Simulation summary

K3NaZn2Sn2 in Pm, neutral H in an interstitial position, supercell of 32 atoms
functional: B3LYP
remark: doubtful: the k-mesh, or the interpolation on it, may be too coarse
theoretical widest DOS gap near the Fermi level EF: 0.378 eV
total spin moment ms of the cell: 1 Bohr magnetons

Cr5Al in Cmmm
functional: optB86b-vdW
remark: doubtful
net magnetization: 0.41 Bohr magnetons per atom

PrAsTe in Pnma
functional: r2SCAN
volume: 27.6 Å3/atom
measured: volume = 26.90 Å³/atom (153 K, diffraction)

BaAgIn6 in P4/mmm, Pt substituting for Ag, 1 in 4
functional: MACE-MPA-0 (machine-learned potential)
energy of substitution: -1.21 eV

Ca6SnSiNF in F-43m
functional: HSE06
median energy of optical transitions: 3.046 eV

Ag3TeS3 in P21/m, (001) surface, 8.1 Å film
functional: optB88-vdW
density of states within about 0.2 eV of the Fermi energy: 0.351 states/eV per atom

InGa5P6 in P2, neutral Ga vacancy (site 3 of 3), 24-atom cell, chemical potentials of the pure elements
functional: HSE06
remark: doubtful: it includes the strain energy of another functional's geometry
defect formation enthalpy ΔHf: 5.15 eV

Cs2Li2TiSe4 in C222
functional: HSE06
formation energy: -1.45 eV/atom

BaCaCuAl in R3m, neutral Al vacancy, supercell of 28 atoms
functional: TM
density of states within about 0.4 eV of the Fermi energy: 0.930 states/eV per atom

Hf3Rh2CuGaAl2 in Cm, substitutional Sn impurity at the Al site, substituted fraction x = 1/6
functional: r²SCAN+SOC
remark: doubtful: the average over energy may be far from the value at the Fermi level itself, and can even change the other way
density of states within about 0.4 eV of the Fermi energy: 0.319 states/eV per atom

Y2Ni2Sn in Immm
functional: LDA
density of states within about 0.2 eV of the Fermi energy: 0.752 states/eV per atom

MgCd2Se3 in C2
functional: r2SCAN
formation energy: -0.89 eV/atom

MgY8S4 in I4/m, (101) surface, film thickness 7.3 Å
functional: LDA
remark: doubtful: it includes the strain energy of another functional's geometry
surface energy σ: 1.39 J m⁻²

InTaO4 in Pnc2, neutral Ta-on-In antisite, supercell of 24 atoms
functional: r2SCAN
total spin moment ms of the cell: 1.938 Bohr magnetons

Pt2AsN3 in P21
functional: PET-OMAD-S (machine-learned potential)
remark: doubtful: the cell and its end members may not have kept one structure
ΔE_mix vs. Pa-3 PtN2 and Pa-3 PtAs2: 318.0 meV/atom

ScPtGa in P-6m2, neutral B in an interstitial position, 36-atom cell, chemical potentials of the pure elements
functional: PET-OMAD-S (machine-learned potential)
defect formation enthalpy ΔHf: 0.60 eV

La4PtNi3 in Pmm2
functional: r2SCAN
elastic-constant Debye temperature TD: 160.6 K

InGa3N2As2 in P3m1, (11-20) surface, film thickness 9.1 Å
functional: HSE06
theoretical direct gap Eg,dir: 0.574 eV

Rh in R-3m, (0001) surface, film thickness 19.6 Å
functional: rVV10
remark: doubtful: it includes the strain energy of another functional's geometry
surface energy σ: 2.25 J m⁻²

ZrWO4 in I4_1/amd, neutral Zr-on-W antisite, 24-atom cell, chemical potentials of the pure elements
functional: HSE06
remark: doubtful: it includes the strain energy of another functional's geometry
defect formation enthalpy ΔHf: -6.64 eV

Ta5WAl2C4 in P-3m1, neutral W-on-Ta antisite (site 3 of 3), 48-atom cell
functional: vdW-DF-cx
density of states within about 0.4 eV of the Fermi energy: 0.333 states/eV per atom

LaSO in Cmce, (110) surface, film thickness 5.4 Å
functional: r2SCAN
conduction band minimum below the vacuum level: 1.66 eV

Ta3WSe8 in Cm, neutral Se vacancy (site 4 of 8), supercell of 36 atoms
functional: r²SCAN+D3(BJ)
mean outward displacement of first-shell atoms from the defect site: 0.257 Å
max. displacement of host atoms: 0.627 Å

Y2RhGa3 in P6_3/mmc
functional: r2SCAN
formation energy: -0.81 eV/atom